First-principles data

| Formula | Space group | Case | Theory | Remark | Result | measured |
|---|---|---|---|---|---|---|
| orthorhombic ordered Sn0.5Si0.375Ge0.125O2 | Imm2 | - | r2SCAN+rVV10 | - | ΔEf -2.21 eV per atom | - |
| orthorhombic ordered Hf0.5Zr0.5O2 (100) surface | Pmmn | 5.3 Å film | MACE-MPA-0 (machine-learned potential) | - | surface energy γ 1.55 J/m2 | - |
| tetragonal Mn3Zn2Al | P4/mmm | - | MACE-MPA-0 (machine-learned potential) | without LO-TO splitting | highest Γ-point phonon frequency 299 cm⁻¹ | - |
| alpha-quartz BeF2 | P3121 | - | SevenNet-l3i5+D3(BJ) (machine-learned potential) | - | ΔEf -3.27 eV per atom | formation enthalpy = -1026.8 kJ/mol (quartz type, 298 K) |
| monoclinic NiCoB2 | P2_1/m | - | PBEsol | - | DOS near EF (about ±0.2 eV) 0.465 states/eV per atom | - |
| 4H-germanium (0001) surface | - | 13.4 Å film, hydrogen-capped | LAK | doubtful: it includes the strain energy of another functional's geometry | surface energy referenced to the bulk and molecular H2 0.213 J/m2 | - |
| Ba2SrTiMoO8 | R3m | - | PBE | doubtful: the cell and its end members may not have kept one structure | Ba3TiMoO8–Sr3TiMoO8 mixing energy (R3m endmembers as reference) 13.47 meV per atom | - |
| Hf2WTiC4 | C2/m | - | MACE-MPA-0 (machine-learned potential) | - | incompressibility 311 GPa | - |
| hexagonal CoAg | P-6m2 | - | MACE-MPA-0 (machine-learned potential) | without LO-TO splitting | highest Γ-point phonon frequency 189 cm⁻¹ | - |
| hexagonal ordered Ta0.5Nb0.5C (11-20) surface | P-6m2 | 4.7 Å film | PBE | - | ⟨dNN⟩ 2.089 Å; separation of the film's two opposite outermost atomic planes 3.088 Å; minimum distance between any two atoms 2.048 Å | - |
| ordered MoTe0.75S0.25Se | - | 2D sheet | HSE06@PBE | doubtful | electron affinity (EA) 3.35 eV | - |
| monoclinic Pt3Ni5Si8 | Pm | gold-for-nickel substitution (AuNi) (site 5 of 5), 1 in 10 | r2SCAN | - | DOS near EF (about ±0.4 eV) 0.299 states/eV per atom | - |
| rock salt silver monochloride | - | - | r2SCAN | - | theoretical energy band gap 1.48 eV | band gap = 3.0 eV |
| triclinic Sc3GaAl2N6 | P1 | mercury-for-aluminum substitution (HgAl) (site 1 of 2), 1 in 4 | r2SCAN0 | doubtful | total magnetic moment per cell 0.500 μ_B; highest spin magnetic moment among all atomic sites 0.202 μ_B | - |
| tetragonal LaCo2Ge2 (100) surface | I4/mmm | 8.0 Å film | PBEsol | - | DOS near EF (about ±0.2 eV) 0.706 states/eV per atom | - |
| tetragonal AgCuIn4 | I422 | - | MACE-MPA-0 (machine-learned potential) | - | shear modulus (VRH average) 11.93 GPa; isotropic Young's modulus in the Voigt–Reuss–Hill (VRH) scheme 33.33 GPa; elastic stiffness coefficient c11 73.26 GPa; elastic stiffness coefficient c12 46.89 GPa; elastic stiffness coefficient c13 41.85 GPa; elastic stiffness coefficient c33 75.36 GPa | - |